Compound  Space group  Case  Functional  Remark  Result  experiment
Pd  Fm-3m  -  r2SCAN meta-GGA  -  DOS near EF (about ±0.2 eV) 2.045 states/eV per atom; average vF 2.923 10⁵ m/s; arithmetic mean of the Voigt and Reuss shear moduli 40.32 GPa; polycrystalline Young's modulus (Hill) 112.8 GPa; elastic constant C11 213.0 GPa; elastic constant C12 170.5 GPa  shear modulus 46.1 GPa (fcc), Young's modulus 113 GPa (fcc), C11 227 GPa (single crystal), C12 176.1 GPa (fcc, 0 K)
ordered Sc0.8Ga0.2N  C2/m  +1% biaxial strain in the (100) plane  DFT (PBE)  -  hole effective mass (harmonic mean over directions) 0.441 m_e; E_strain 2.749 meV per atom; mean in-plane stress σ∥ (positive = tensile) 4.023 GPa  -
Ti2Ru4RhAl3  P4mm  -  DFT (PBE)  doubtful: the k-mesh, or the interpolation on it, may be too coarse  DOS near EF (about ±0.2 eV) 0.473 states/eV per atom  -
SnGeSi10  Cm  -  DFT (PBE)  doubtful: it includes the strain energy of another functional's geometry  E_f 0.1 eV per atom  -
ordered Lu2CTe0.5Se0.5  R3m  -  PET-OMAD-S (machine-learned potential)  -  E_f -0.5 eV per atom  -
WSSe  R3m  -  DFT-LDA  -  E_f -0.8 eV per atom  -
lutetium tantalate  P21/c  -  r²SCAN+rVV10  -  calculated band gap Eg 4.2 eV  -
ScYO3  R-3  -  SevenNet-0 (machine-learned potential)  -  E_f -3.5 eV per atom  -
scandium phosphate  I-4  -  DFT-LDA  -  elastic constant C33 111.5 GPa; elastic constant C44 22.28 GPa; ν (Hill average) 0.421; aggregate compressional wave velocity VP 8.078 km s⁻¹; polycrystalline transverse sound velocity 2.978 km s⁻¹; ΘD (elastic) 363.8 K  -
Hg6S5Te  P3m1  -  DFT (PBEsol)  doubtful  E_f -0.1 eV per atom  -
ordered Hg0.5Cd0.5S0.75Se0.25  P3m1  -1.5% biaxial strain in the (11-20) plane  SevenNet-0 (machine-learned potential)  -  E_strain 2.254 meV per atom; mean in-plane stress σ∥ (positive = tensile) -0.859 GPa  -
SrCuNiAs2  I-4m2  -3% uniaxial strain along [100]  DFT (PBEsol)  -  total DOS at the Fermi energy 0.398 states/eV per atom; E_strain 5.218 meV per atom; σ_uniaxial (tensile > 0) -2.910 GPa  -
zinc blende Si0.5Ge0.5  -  +3.38% shear strain between [110] and [001]  HSE06@PBE  -  calculated minimum vertical band gap 2.188 eV  -
ordered SnS0.5Te0.25Se0.25  Pm  -  rVV10  -  cell volume per atom 29 Å³ per atom  -
Nb3ZrO8  Cmmm  +2.4% biaxial strain in the (010) plane  SevenNet-l3i5 (machine-learned potential)  -  E_strain 18.44 meV per atom; mean in-plane stress σ∥ (positive = tensile) 11.58 GPa  -
WNbSe2Te2  P3m1  +1.6% biaxial strain in the (0001) plane  rev-vdW-DF2  doubtful  DOS near EF (about ±0.4 eV) 0.476 states/eV per atom  -
indium monosulfide  -  two-dimensional structure  r²SCAN+rVV10  -  E_vac − E_VBM 6.0 eV  -
Na5MnO4  Pmn21  spins alternating (001) planes  PW91  -  calculated band gap Eg 0.8 eV  -
AuCu3Sn4  C2  +0.5% biaxial strain in the (001) plane  DFT-LDA  -  DOS near EF (about ±0.4 eV) 0.318 states/eV per atom; E_strain 0.490 meV per atom; mean in-plane stress σ∥ (positive = tensile) 0.757 GPa  -
ordered Ta0.5Nb0.5N  P-6m2  +2.4% uniaxial strain along [1-100]  r2SCAN meta-GGA  -  DOS near EF (about ±0.2 eV) 0.042 states/eV per atom  -
NaAsSeTe  R3m  -  DFT (PBEsol)  -  arithmetic mean of the Voigt and Reuss shear moduli 22.41 GPa; polycrystalline Young's modulus (Hill) 56.45 GPa; elastic constant C11 82.80 GPa; elastic constant C12 22.96 GPa; elastic constant C13 22.87 GPa  -
ordered InSe0.625S0.375  P3m1  -  PBE+D3  doubtful: it includes the strain energy of another functional's geometry  E_f -0.6 eV per atom  -
Zr2TiNbN4  Pmmm  -  MACE-MPA-0 (machine-learned potential)  -  arithmetic mean of the Voigt and Reuss shear moduli 114.9 GPa; polycrystalline Young's modulus (Hill) 301.9 GPa; ν (Hill average) 0.314; aggregate compressional wave velocity VP 7.817 km s⁻¹; polycrystalline transverse sound velocity 4.071 km s⁻¹; ΘD (elastic) 603.4 K  -
L12 Fe3Pt  Pm-3m  +2.4% biaxial strain in the (001) plane  MACE-MPA-0 (machine-learned potential)  -  cell volume per atom 13 Å³ per atom  unstrained Fe3Pt (Pm-3m): volume 12.97 Å³/atom (diffraction)